{"formula": "hexagonal Hf₂Al", "sg": "P6̄2m", "case": "on the lattice of Ti2Al", "xc": "LDA", "electronic density of states near the Fermi level (within about 0.2 eV) [states/eV per atom]": 0.718}
{"formula": "rhombohedral BaTiO₃", "case": "+1.5% uniaxial strain along [11-20]", "experiment": "unstrained BaTiO3 (R3m): volume 12.84 Å³/atom (diffraction)", "xc": "optB86b-vdW", "atomic volume [Å³ per atom]": 13.0}
{"formula": "MgScYAl", "sg": "F-43m", "xc": "PBEsol", "electronic density of states near the Fermi level (within about 0.2 eV) [states/eV per atom]": 0.625, "average band velocity magnitude at E_F [10⁵ m/s]": 3.261, "VRH shear modulus G [GPa]": 39.81, "VRH-averaged elastic modulus E [GPa]": 98.47, "elastic tensor component C11 [GPa]": 85.88, "elastic tensor component C12 [GPa]": 50.60}
{"formula": "cubic NbVW₂", "sg": "F4̄3m", "xc": "HSE06", "atomic volume [Å³ per atom]": 15.5}
{"formula": "Hf2InC MAX phase", "sg": "P63/mmc", "case": "at 4 GPa", "experiment": "Hf2InC (211 MAX phase, P63/mmc) at ambient pressure: resistivity 55 μΩ cm (300 K)", "xc": "PBEsol", "ρ(300 K) [μΩ cm]": 11.4}
{"formula": "rhombohedral FrPtF₆", "sg": "R3̄m", "xc": "PBEsol", "remark": "doubtful", "unit-cell parameter a [angstrom]": 5.773, "c [angstrom]": 16.07}
{"formula": "AgLiZnTe2", "sg": "P3m1", "xc": "HSE06", "calculated E_g (direct) [eV]": 1.464}
{"formula": "orthorhombic CuSiSO₂", "sg": "Pmc2₁", "xc": "rMS-RPBEl", "electronic density of states near the Fermi level (within about 0.2 eV) [states/eV per atom]": 0.306, "spin polarisation in the vicinity of the Fermi level [%]": -73.39}
{"formula": "monoclinic ordered InAl₀.₅Ga₀.₅NSb", "sg": "Pm", "xc": "r2SCAN+D4", "electronic density of states near the Fermi level (within about 0.2 eV) [states/eV per atom]": 0.166}
{"formula": "cubic PdGe", "sg": "P2₁3", "xc": "HSE12s", "electronic density of states near the Fermi level (within about 0.2 eV) [states/eV per atom]": 0.250}
{"formula": "NaGeCl3", "sg": "R3c", "case": "+0.75% biaxial strain in the (0001) plane", "xc": "GAM", "elastic strain energy [meV per atom]": -0.045, "mean in-plane normal stress in the tension-positive convention [GPa]": 0.121}
{"formula": "tetragonal HfZrMoGa", "sg": "P4mm", "xc": "r2SCAN", "ρ(300 K) [μΩ cm]": 26.4}
{"formula": "tetragonal CdZn₂Ga", "sg": "P4/mmm", "xc": "HSE06", "remark": "without LO-TO splitting", "ω_max(Γ) [cm-1]": 237}
{"formula": "tetragonal ordered Cs₀.₅K₀.₅MgSb₀.₂₅P₀.₇₅", "sg": "I4mm", "xc": "r2SCANh", "calculated E_g (direct) [eV]": 2.145}
{"formula": "triclinic ordered Zn₀.₅Cd₀.₅SnP₁.₅As₀.₅", "sg": "P1", "xc": "HSE06", "unit-cell parameter a [angstrom]": 5.836, "unit-cell parameter b [angstrom]": 5.857, "c [angstrom]": 7.109, "ρ [g/cm³]": 4.884, "⟨d_NN⟩ [angstrom]": 2.470, "shortest Cd–neighbor distance in the first coordination shell [angstrom]": 2.559}
{"formula": "rhombohedral RbYSe₂", "sg": "R3m", "xc": "r2SCAN", "atomic volume [Å³ per atom]": 30.9}
{"formula": "rhombohedral NiCoSe₂", "sg": "R3̄m", "xc": "SCAN", "electronic density of states near the Fermi level (within about 0.2 eV) [states/eV per atom]": 0.595, "average band velocity magnitude at E_F [10⁵ m/s]": 2.251, "spin polarisation in the vicinity of the Fermi level [%]": -68.75, "maximum site-projected spin moment [μ_B]": 0.814}
{"formula": "cubic NbWV₄", "sg": "F4̄3m", "xc": "LDA+SOC", "electronic density of states near the Fermi level (within about 0.2 eV) [states/eV per atom]": 0.616}
{"formula": "tetragonal Fr₂AsOCl₄F", "sg": "I4mm", "case": "-1.6% uniaxial strain along [001]", "xc": "r2SCAN", "calculated E_g (direct) [eV]": 2.360}
{"formula": "orthorhombic ordered Ba₀.₅Sr₀.₅Ni₂", "sg": "Immm", "xc": "r2SCAN", "atomic volume [Å³ per atom]": 20.7}
{"formula": "TlLaTe2", "sg": "R3m", "xc": "PBE0", "calculated bandgap energy [eV]": 2.15}
{"formula": "rhombohedral KTlI₂", "sg": "R3m", "case": "+4.5% uniaxial strain along [11-20], other dimensions held", "xc": "PBEsol", "elastic strain energy [meV per atom]": 4.703, "applied uniaxial stress (σ > 0 for tension) [GPa]": 0.770}
{"formula": "orthorhombic ordered Ge₀.₁Si₀.₉", "sg": "Imm2", "xc": "PBEsol", "K_0 [GPa]": 91}
{"formula": "rhombohedral Cs₅CuAs₂", "sg": "R3̄m", "xc": "r2SCAN", "mean high-frequency relative permittivity": 6.500, "mean long-wavelength refractive index": 2.549}
{"formula": "rhombohedral ordered TiS₁.₇₅Te₀.₂₅", "sg": "R3m", "xc": "r2SCAN", "elastic tensor component C33 [GPa]": 102.8, "elastic tensor component C44 [GPa]": 31.56, "Hill-averaged Poisson ratio": 0.252, "longitudinal acoustic velocity (polycrystalline average) [km s⁻¹]": 4.932, "v_t (polycrystal) [km s⁻¹]": 2.840, "elastic Debye temperature θ_D [K]": 341.6}
{"formula": "tetragonal Ta₄Al", "sg": "I4/m", "xc": "r2SCAN-L", "electronic density of states near the Fermi level (within about 0.2 eV) [states/eV per atom]": 0.738}
{"formula": "SnSSe", "sg": "P-3m1", "xc": "r2SCAN+D3(BJ)", "atomic volume [Å³ per atom]": 24.6}
{"formula": "Pd2CuAl3", "sg": "P-3m1", "xc": "r2SCAN", "electronic density of states near the Fermi level (within about 0.2 eV) [states/eV per atom]": 0.204, "intraband plasma frequency ω_p (isotropic average) [eV]": 6.930, "intraband plasma energy for polarisation parallel to the basal plane [eV]": 7.363, "ω_p ∥ c [eV]": 5.971, "directionally averaged resistivity–mean free path product [10⁻¹⁶ Ω m²]": 11.62, "bulk resistivity × MFP, basal plane [10⁻¹⁶ Ω m²]": 10.32}
{"formula": "cubic Sc₆Al₂BO", "sg": "Fm3̄m", "xc": "r2SCAN", "electron-phonon coupling constant λ": 0.116, "electron mean free path at 300 K [nm]": 12.74}
{"formula": "YAuAgIn", "sg": "F-43m", "xc": "optB86b-vdW", "atomic volume [Å³ per atom]": 20.8}
{"formula": "monoclinic MgPb₂SnSe₄", "sg": "P2/m", "xc": "r2SCAN", "ρ [g/cm³]": 6.779, "⟨d_NN⟩ [angstrom]": 2.921, "unit-cell parameter a [angstrom]": 7.308, "unit-cell parameter b [angstrom]": 4.213, "c [angstrom]": 7.358, "β (conventional cell) [°]": 109.2}
{"formula": "tetragonal NbW₃", "sg": "P4/mmm", "xc": "PBEsol", "remark": "without LO-TO splitting", "ω_max(Γ) [cm-1]": 263}